Na2YBiTe4 (space group P2/m), -1% biaxial strain in the (100) plane; GGA-PBEsol; static dielectric constant ε0 23
Pt2AsP3 (space group P21); GGA-PBEsol; static dielectric constant ε0 24
MgGaAlSeS2Te (space group P1), -0.8% biaxial strain in the (001) plane; r²SCAN; static dielectric constant ε0 8
LuTaO4 (space group I41/a); r²SCAN; static dielectric constant ε0 22; vs measured: LuTaO4 (M'-type fergusonite, P2/a, P2/c): static permittivity = 16.2 (ceramic, 300 K, infrared reflectivity fit)